With PET-OMat-S (machine-learned potential), we obtain for trigonal MnFePtCo9 in P3m1 an elastic stiffness constant C44 of 63.37 GPa, an isotropic Poisson ratio (VRH) of 0.275, a polycrystalline P-wave velocity of 5.026 km s⁻¹, a vt (polycrystal) of 2.799 km s⁻¹ and a Debye temperature (elastic) of 410.5 K.
With PBE, we obtain for orthorhombic HoMn2Fe4Cd6 in Immm a heat of formation of 0.17 eV per atom.
With PET-OMAD-S+D3(BJ) (machine-learned potential), we obtain for a two-dimensional crystal of ordered In0.5Ga0.5S (cell parameters taken from InGaSe2) (remark: without LO-TO splitting) a highest-frequency Γ mode without LO–TO splitting of 300 cm^-1.
With MACE-MPA-0 (machine-learned potential), we obtain for orthorhombic NbMo in Cmmm a modulus of rigidity (Hill average) of 75.91 GPa, a Young's modulus (Voigt–Reuss–Hill average) of 206.8 GPa, a relative energy vs. the R-3m polymorph of -315.5 meV/atom, an isotropic Poisson ratio (VRH) of 0.362, a polycrystalline P-wave velocity of 6.135 km s⁻¹ and a vt (polycrystal) of 2.851 km s⁻¹.
Calculations on trigonal SrBiSbO6 in P312 with PBE+D3 yield a mean atomic volume of 16.1 Å^3/atom.
Calculations on tetragonal ordered Ba0.5Ca0.5HfO3 in I-42m (cell parameters taken from BaSrHf2O6) with PBE yield an average distance from each atom to its closest neighbor of 2.220 Å and an average Ca-site bond length (12 nearest neighbors) of 2.945 Å.
Calculations on monoclinic Ti4NbN5 in C2/m (+2% biaxial strain parallel to (010)) with SevenNet-l3i5 (machine-learned potential) yield a mean atomic volume of 10.1 Å^3/atom.
Calculations on monoclinic Ba4InNbO8 in C2/m (under 6 GPa) with PBE (remark: doubtful) yield an electron effective mass of 2.26 m0.
Calculations on trigonal Ta3Si3CGe5 in P3m1 with PET-OMat-S (machine-learned potential) yield a lowest ω_opt(Γ) (< 0 if imaginary) of 29.54 cm^-1.
Calculations on monoclinic ordered NbAs0.5P0.5 in Cc (+1.6% biaxial strain parallel to (001)) with MACE-MPA-0 (machine-learned potential) yield a mean atomic volume of 16.7 Å^3/atom.
Calculations on theta-Al2Cu in I4/mcm with EAM (force field) yield a mean atomic volume of 15.8 Å^3/atom. Experimentally, Al2Cu (I4/mcm) has a volume of 14.96 Å³/atom (diffraction).
With PBEsol, we obtain for Nb3V2N5 in Amm2 (-1% biaxial strain in the (100) plane) a theoretical electronic band gap of 0.00 eV.